DFT results

We ran r²SCAN on Al₂MgS₂Se₂ (R-3m) and found that its enthalpy of formation is -1.3 eV per atom. When CaCu₂Si₂ (I4/mmm) is calculated with r²SCAN, the enthalpy of formation is -0.4 eV per atom. When Au₄Sc (I4/m) is calculated with r²SCAN, the enthalpy of formation is -0.6 eV per atom. Experimentally, Au4Sc (I4/m) has a formation enthalpy of -286.5 kJ/mol (high-temperature direct synthesis calorimetry). When YTa3N6 (P21/m) is calculated with r²SCAN, the enthalpy of formation is -1.4 eV per atom. When ErInO3 (P63cm) is calculated with r2SCAN+rVV10, the enthalpy of formation is -2.9 eV per atom. When CaNi₃ (R-3m) is calculated with LDA, the enthalpy of formation is -0.2 eV per atom. When FNbO₂ (Cc) is calculated with r2SCAN+rVV10, the enthalpy of formation is -3.1 eV per atom. When Ca₈Fe₈La₈O₄₈RuSn₇ (P1) is calculated with HSEsol, the enthalpy of formation is -2.6 eV per atom. We ran r²SCAN on P₃SZr₂ (P4mm) and found that its enthalpy of formation is -1.2 eV per atom. When CuLaRh (Imma) is calculated with r²SCAN, the enthalpy of formation is -0.5 eV per atom. When CRe₂ (Pbcn) is calculated with r²SCAN, the enthalpy of formation is 0.3 eV per atom. We ran HSE06+D3 on beta-InSe and found that its enthalpy of formation is -0.6 eV per atom. Experimentally, InSe (rhombohedral, R3m) has a formation enthalpy of -118 kJ/mol (298 K).